DFT results

DFT (PBE) run on SnFe3Ge2 (P-6m2), spins ferromagnetic (remark: doubtful: it includes the strain energy of another functional's geometry) finished: formation energy per atom = -0.05 eV per atom
MACE-MPA-0 (machine-learned potential) run on HgInGaSe4 (Aem2), at 0.5 GPa finished: volume = 28.4 Å³ per atom
DFT (PBE) run on VSe2, atomically thin sheet (remark: doubtful) finished: average DOS within approximately ±0.2 eV of the Fermi level = 0.476 states/eV per atom, largest atomic spin magnetic moment = 0.764 Bohr magnetons
RPBE run on BaPd2As2 (C2/m) finished: volume = 22.8 Å³ per atom
DFT (PBEsol) run on CuPt-ordered In0.5Al0.5P, at 0.5 GPa finished: calculated lowest direct band-gap energy E_dir = 1.580 eV [observed: In0.5Al0.5P (alloy, F-43m): smallest direct gap 2.69 eV (film, 5 K)]
DFT (PBE) run on CuSnF6 (R-3) finished: calculated band gap = 0.00 eV
DFT (PBE) run on MoCoSi (F-43m) finished: average DOS within approximately ±0.2 eV of the Fermi level = 1.267 states/eV per atom, ⟨vF⟩ = 1.814 10⁵ m/s, spin polarisation in the vicinity of the Fermi level = 53.14 %, largest atomic spin magnetic moment = 0.437 Bohr magnetons
DFT (PBE) run on cotunnite (PbCl2) (Pnma), +3.6% biaxial strain in the (010) plane finished: volume = 29.4 Å³ per atom [observed: unstrained PbCl2 (Pnma): volume 25.91 Å³/atom (diffraction)]
DFT (PBE) run on SrCu2Sb2 (P-4m2) finished: cell parameter a = 3.860 angstrom, lattice parameter c = 8.428 angstrom, crystal density = 6.060 g/cm3, average nearest-neighbor distance = 2.772 angstrom
DFT (PBEsol) run on Sn6N (P-31c) (remark: doubtful: it includes the strain energy of another functional's geometry) finished: formation energy per atom = 0.14 eV per atom
DFT (PBEsol) run on TiSnSi2O8 (Pm) finished: crystal density = 5.098 g/cm3, average nearest-neighbor distance = 1.845 angstrom, cell parameter a = 4.401 angstrom, lattice constant b = 2.882 angstrom, lattice parameter c = 9.008 angstrom, conventional-cell β = 90.03 deg
DFT (PBEsol) run on simple cubic Si, at 5 GPa finished: average DOS within approximately ±0.2 eV of the Fermi level = 0.408 states/eV per atom, ⟨vF⟩ = 13.30 10⁵ m/s
PBE+D3(BJ) run on SnPtS2Se2 (P2/m) (remark: without LO-TO splitting) finished: top zone-centre optical mode = 301 cm^-1
rigid-ion Morse (force field) run on tetragonal CaTiO3 (I4/mcm) finished: volume = 11.3 Å³ per atom [observed: volume 11.76 Å³/atom (298 K, diffraction)]
DFT-LDA run on MgZn5O6 (Cm), +0.8% biaxial strain in the (001) plane finished: electron effective mass m* = 0.18 m_0
DFT (PBEsol) run on HfMoSi (Pnma), +4.5% biaxial strain in the (001) plane, other dimensions held finished: average nearest-neighbor distance = 2.636 angstrom, minimum distance from Si to its nearest neighbors = 2.556 angstrom, distance from silicon to the furthest atom in its first coordination sphere = 2.916 angstrom